Crystal & Space group & System & experiment & Functional & Remark & Result \\
\hline
indium arsenate & Cmcm, No. 63 & - & - & DFT (PBE) & - & volume 13.8 Å³ per atom \\
theta-alumina & - & +1.6% biaxial strain parallel to (001), zero out-of-plane strain & unstrained Al2O3 (θ, C2/m): band gap 7.4 eV & HSE06@PBE & - & computed band gap 6.18 eV \\
zirconium titanate & Cmmm, No. 65 & under biaxial strain of +1.6% in the (100) plane & - & PET-MAD-S 1.6 (machine-learned potential) & - & volume 11.9 Å³ per atom \\
AsIn₄N₃ & Amm2, No. 38 & under biaxial strain of +2% in the (010) plane & - & DFT (LDA) & - & volume 18.4 Å³ per atom \\
MgO₂Zn & R3m, No. 160 & under biaxial strain of +2.4% in the (0001) plane & Mg0.5Zn0.5O (alloy): band gap 4.5 eV (film, metastable solid solution) & PBE0@PBE & - & computed band gap 4.09 eV \\
dolomite-type MgCdC2O6 & R-3 & +3.6% shear strain between [1-100] and [0001] & - & DFT (PBE) & - & mean distance to the nearest neighbour 1.478 Å; shortest distance from O to its first shell of neighbours 1.296 Å; longest distance from O to its first shell of neighbours 1.300 Å \\
ScLuAlInO6 & R3 & - & - & RPBE & - & computed band gap 3.62 eV \\
zinc silicon nitride & R3m, No. 160 & - & - & hybrid DFT (HSE06) & - & computed smallest direct gap 2.080 eV \\
γ-silicon nitride & Fd3̄m, No. 227 & pressurized to 20 GPa & Si3N4 (P63/m) at ambient pressure: volume 10.40 Å³/atom (295 K, diffraction) & DFT (PBE) & - & volume 7.9 Å³ per atom \\
trimanganese carbide & Pnma, No. 62 & - & a = 5.08, b = 6.772, c = 4.53 Å (experimental cell quoted in Table S5, on the paper's own axes) & DFT (LDA) & - & mean distance to the nearest neighbour 1.936 Å; lattice constant a 4.843 Å; mean distance from the Mn site to its 2 nearest neighbours 1.949 Å \\
Cs2RbTaO8 & I-42m & +3% biaxial strain in the (001) plane & - & HSE06@PBE & - & computed band gap 5.87 eV \\
Hg₂STe & P3m1, No. 156 & - & - & Stillinger-Weber (force field) & - & bulk modulus 51 GPa \\
Ba2OS & R-3m & - & - & DFT (PBEsol) & - & hole mass (harmonic mean over directions) 0.674 m_e \\
B3N2As & P-6m2 & - & - & rev-vdW-DF2 & - & volume 11.2 Å³ per atom \\
H2O & P42nm & - & H2O (R-3): volume 8.45 Å³/atom (diffraction) & r²SCAN+D3(BJ) & doubtful & volume 5.9 Å³ per atom \\
Sn2SSe & R-3m & -2% biaxial strain in the (10-10) plane & - & DFT (LDA) & - & volume 23.9 Å³ per atom \\